DFT results

| compound | symmetry | system | functional | calculated direct gap Eg,dir [eV] | observed |
|---|---|---|---|---|---|
| ordered In0.5Ga0.5Sb | P3m1 | (11-20) facet, t_film = 6.8 Å | SCAN | 1.060 | bulk In0.5Ga0.5Sb (alloy, F-43m): band gap = 0.34 eV |
| Re1 S1 Se1 | P-1 | nanosheet, 1-layer | GLLB-SC | 1.972 | bulk Re1 S1 Se1 (alloy, P-1): optical gap = 1.39 eV (exciton peak in optical absorption) |